Compound & Space group & Case & expt. & Functional & Remark & Volume [Å3/atom] \\
\hline
Ca1 N2 Zr1 & R$\bar{3}$m & - & - & PET-OMAD-S (machine-learned potential) & - & 13.0 \\
C$_3$H$_5$AuClN & P2$_1$/m & - & - & rVV10 & - & 12.1 \\
Mo1 Se6 Sn1 Zr1 & P312 & - & - & rev-vdW-DF2 & - & 24.1 \\
Ga2 Ge2 S5 & P$\bar{3}$m1 & - & - & vdW-DF-C09 & - & 19.1 \\
Ta5W3 & P4/mmm & -2.4% uniaxial strain along [001] & - & r²SCAN & - & 17.1 \\
Sb2 Sr1 Zn2 & P$\bar{3}$m1 & uniaxially strained by -1.2% along [1$\bar{1}$00] & unstrained Sb2 Sr1 Zn2 (P-3m1): volume 27.06 Å³/atom (diffraction) & r²SCAN & - & 27.1 \\
BaMg2P2O8 & P-3 & -1% biaxial strain in the (0001) plane & - & SevenNet-0 (machine-learned potential) & - & 15.6 \\
As1 P1 Sn1 Zn1 & I2$_1$2$_1$2$_1$ & uniaxially strained by +3.6% along [100] & - & r²SCAN & - & 24.2 \\
Al1 Ba2 Nb1 O6 & Fm$\bar{3}$m & +1% (111) biaxial strain & - & PBEsol & - & 12.7 \\
CdAlBr5 & Immm & - & - & PBEsol & - & 29.7 \\
Br1 In1 Se1 & P3m1 & - & - & r²SCAN+D3(BJ) & - & 28.3 \\
Pd1 Sc2 Si2 & C2/m & uniaxially strained by -1.2% along [001] & - & PET-OMAD-S (machine-learned potential) & - & 16.8 \\
Cu1 Mo1 Ru4 & I422 & - & - & PBEsol & - & 14.0 \\
Al1 Ga4 In1 P6 & Pmm2 & - & - & PBEsol & - & 21.0 \\
Ag2 Cu1 In4 & C2/m & under 3 GPa pressure & - & PET-OMat-S (machine-learned potential) & - & 21.0 \\
B1 Co3 Sr1 & Imma & - & - & GAM & - & 15.5 \\
Mo1 S3 Sr1 & Pm$\bar{3}$m & under 4.5 GPa pressure & - & BEEF-vdW & - & 20.9 \\
Ca2RuCoSn4 & Amm2 & +0.5% biaxial strain in the (001) plane & - & MACE-MPA-0 (machine-learned potential) & - & 22.0 \\
Au1 Cu2 Ge1 Te4 & Aem2 & - & - & PBEsol & - & 27.0 \\
Fe3 Mn2 Ni1 Pt2 & Pmm2 & under 6 GPa pressure & - & PBEsol & not the ground state; doubtful: it relaxed to a cell whose proportions differ from the given one's by over 8% & 11.6 \\
Co1 Cu4 Nb1 & F$\bar{4}$3m & - & - & BEEF-vdW & - & 12.9 \\
Na4 O5 Te1 & I4 & +0.5% (110) biaxial strain & unstrained Na4 O5 Te1 (P-1): volume 11.88 Å³/atom (diffraction) & HSE06 & - & 13.0 \\
S3 W1 & P$\bar{4}$2$_1$m & - & - & PET-OMAD-S (machine-learned potential) & - & 25.0 \\
antiperovskite Ba$_3$SnO & - & - & volume 32.34 Å³/atom (diffraction) & rMS-RPBEl & - & 33.4 \\
S2 Se2 Sn3 Te2 & P3m1 & ordered P3m1 structure with 0% unlike-atom pairs & - & rev-vdW-DF2 & - & 26.8 \\
D019 Ti3Sn & P63/mmc & -0.75% uniaxial strain along [0001] & - & PBEsol & - & 17.3 \\
Br6 Cs1 Os1 & R$\bar{3}$m & under 4 GPa pressure & - & PBEsol & doubtful & 28.7 \\
Ge1 Ni9 Pt2 & I4/mmm & ordered I4/mmm structure with 67% unlike-atom pairs & - & PBEsol & - & 11.4 \\
Al1 Ni7 & I4/mmm & - & - & PBEsol & - & 10.6 \\
Li3PdGa2Al3 & P-62m & - & - & HSE06 & - & 15.4 \\
La3 O6 Y1 & R$\bar{3}$ & - & - & HSE06 & - & 17.6 \\
Ba6 Bi3 N2 & I4/mmm & uniaxially strained by -1% along [110] & - & PBEsol & - & 35.7 \\